Simulation summary

rhombohedral GaLaO3 (R-3c, #167), Ba on the La site, 1/8 substitution; BLYP; calculated largest energy gap near the Fermi level: 3.433 eV; calculated energy of the lowest unoccupied state relative to the highest occupied state: 0.000 eV; vs lab value: undoped GaLaO3 (orthorhombic perovskite, Pnma): band gap = 4.4 eV
In3Al3P2As4 (P3m1); hybrid DFT (HSE06); calculated largest energy gap near the Fermi level: 1.350 eV; calculated energy of the lowest unoccupied state relative to the highest occupied state: 1.350 eV
Mg2CuGaS4 (I-42m), As substituting for S, 1 in 16; DFT (PBEsol); calculated largest energy gap near the Fermi level: 1.274 eV; calculated energy of the lowest unoccupied state relative to the highest occupied state: 0.000 eV
β-Y2NCl3 (C2/m); SCAN+rVV10; calculated largest energy gap near the Fermi level: 2.337 eV; calculated energy of the lowest unoccupied state relative to the highest occupied state: 2.337 eV
chalcopyrite As2MgSi, Au on the Si site, doped with 25% gold; DFT (r2SCAN); calculated largest energy gap near the Fermi level: 0.680 eV; calculated energy of the lowest unoccupied state relative to the highest occupied state: 0.000 eV; vs lab value: undoped As2MgSi (I-42d): band gap = 1.83 eV
trigonal ErO9Y5 (P31m, #157), middle impurity pair; hybrid DFT (HSE06) (remark: doubtful); calculated largest energy gap near the Fermi level: 5.786 eV; calculated energy of the lowest unoccupied state relative to the highest occupied state: 5.786 eV
tetragonal As2In4PSb (P-42m, #111), neutral As on the Sb site, calculated in a cell of 32 atoms; hybrid DFT (HSE06); calculated largest energy gap near the Fermi level: 0.287 eV; calculated energy of the lowest unoccupied state relative to the highest occupied state: 0.287 eV
orthorhombic MnSe (Pmm2, #25); hybrid DFT (HSE06); calculated largest energy gap near the Fermi level: 2.298 eV; calculated energy of the lowest unoccupied state relative to the highest occupied state: 2.298 eV; maximum atom-resolved spin moment: 4.489 Bohr magnetons; vs lab value: MnSe (NaCl type, Fm-3m): band gap = 2.5 eV